Calculated properties

compound & space group & case & theory & remark & result & lab value \\
\hline
bulk Janus 3R-MoSSe & - & sheet, 2 monolayers & HSEsol & - & theoretical VBM–CBM gap 1.38 eV & MoSSe (P3m1): band gap = 1.96 eV (film, 1 layer, 13 K, scanning tunnelling spectroscopy) \\
NaAgTe & P4/nmm & - & DFT (PBE) & - & lattice constant a 4.581 Å; lattice constant c 7.502 Å & - \\
ZrSiN2O & Cm & - & PBE0@PBE & - & theoretical VBM–CBM gap 5.05 eV & - \\
ordered Hf$_{0.75}$Zr$_{0.25}$Se$_2$ & C2/m & - & r²SCAN+rVV10 & doubtful: it includes the strain energy of another functional's geometry & ΔE$_f$ -1.56 eV atom⁻¹ & - \\
ordered InSe$_{0.5}$S$_{0.5}$ & P-3m1 & - & SevenNet-0+D3(BJ) (machine-learned potential) & - & V/N 28.0 Å3/atom & - \\
RuNiAl4 & R-3m & (11-20) surface, 4.0 Å film & DFT-LDA & - & D(E) averaged from about 0.2 eV below to about 0.2 eV above E$_F$ 0.712 states/eV per atom & - \\
PtPdGeSi & Pmn2$_1$ & Ga$_{\mathrm{Ge}}$, 12.5% Ga-doped & DFT (PBEsol) & - & D(E) averaged from about 0.4 eV below to about 0.4 eV above E$_F$ 0.264 states/eV per atom & - \\
(001) NiBi$_2$ surface & C2/m & 10.9-Å-thick slab & DFT (PBE) & - & nearest-neighbor distance averaged over all atoms 2.660 Å; film thickness measured between the outermost atomic centers 8.741 Å; min. internuclear distance 2.559 Å & - \\
HfZrN2 & Pmmn & - & DFT (PBEsol) & - & lattice constant a 3.143 Å; b-axis length 5.415 Å; lattice constant c 5.448 Å; ρ$_{calc}$ 10.67 g cm⁻³; nearest-neighbor distance averaged over all atoms 2.251 Å; min. internuclear distance 2.241 Å & - \\
W$_3$GeSi$_5$ & Fmm2 & - & SevenNet-l3i5 (machine-learned potential) & - & V/N 14.0 Å3/atom & - \\
ordered Hf$_{0.8}$Ti$_{0.2}$S$_2$ & C2/m & sheet, 2 monolayers & PBE+D3(BJ) & - & effective mass of electrons 0.59 m₀ & - \\
Mo$_3$Se$_5$S & - & sheet & AM05 & doubtful & EA 3.99 eV & - \\
manganese distannide (MnSn$_2$) & I4/mcm & (101) surface, 10.3-Å-thick slab & DFT (PBEsol) & - & E$_{vac}$ − E$_F$ 4.35 eV & - \\
Re2S3Se & P3m1 & - & DFT-LDA & - & D(E) averaged from about 0.4 eV below to about 0.4 eV above E$_F$ 0.726 states/eV per atom & - \\
Sb4SSe2Te3 & Cm & sheet, 2 layers & HSE06@PBE & doubtful & EA 4.11 eV & - \\
MgCdZnO$_3$ & P3m1 & - & SevenNet-l3i5 (machine-learned potential) & - & ΔE$_f$ -1.64 eV atom⁻¹ & - \\
Sn2GeSi5 & Amm2 & neutral Sn vacancy (next to 4 Si), 32-atom cell & r2SCAN meta-GGA & doubtful: the cell, or its vacuum, may be too small for this result & average outward displacement of the defect's nearest neighbors 0.222 Å; maximum host-atom displacement 0.846 Å & - \\
Hf$_4$CN$_3$ & Cmmm & Ti$_{\mathrm{Hf}}$ (next to 2 C and 4 N), 1 of 16 replaced & DFT (PBEsol) & - & D(E) averaged from about 0.4 eV below to about 0.4 eV above E$_F$ 0.263 states/eV per atom & - \\
tetragonal PbTiO3 & P4mm & Cl substituting for O (next to 1 Ti), 8.33% Cl & DFT (PBEsol) & - & lattice constant a 3.891 Å; lattice constant c 4.542 Å; average distance from the impurity site to its closest neighbour 2.376 Å; relative change in mean atomic volume 9.246 % & - \\
chalcopyrite CdGeP2 & I-42d & (110) surface, 8.1 Å film & HSE06@PBE & - & ionization energy 5.80 eV & - \\
Sn$_2$SiGe$_3$ & P3m1 & - & PET-MAD-S 1.6 (machine-learned potential) & - & V/N 26.5 Å3/atom & - \\
LaHg & P4/mmm & biaxially strained by +3% in the (001) plane & r2SCAN meta-GGA & - & D(E) averaged from about 0.4 eV below to about 0.4 eV above E$_F$ 1.105 states/eV per atom & - \\
CuAl$_5$ & Cmmm & neutral V$_{\mathrm{Cu}}$, 36-atom simulation cell & rev-vdW-DF2 & - & D(E) averaged from about 0.4 eV below to about 0.4 eV above E$_F$ 0.383 states/eV per atom & - \\
NiAsP & Pca2$_1$ & - & DFT-LDA & - & D(E) averaged from about 0.4 eV below to about 0.4 eV above E$_F$ 0.236 states/eV per atom & - \\